Calculated properties

r2SCAN predicts that Ti3SnO (space group Pm-3m) has a site-resolved magnetic moment (Ti) of 0.64 μB and a site-resolved magnetic moment (O) of 0.06 μB.
r2SCAN gives LuFe4Ge2 (space group P42/mnm) a site-resolved magnetic moment (Lu) of -0.13 μB, a site-resolved magnetic moment (Fe) of 2.66 μB and a site-resolved magnetic moment (Ge) of -0.07 μB. In experiments on it, the ordered moment is 0.44 μB (for Fe, in the low-temperature orthorhombic phase, by neutron diffraction).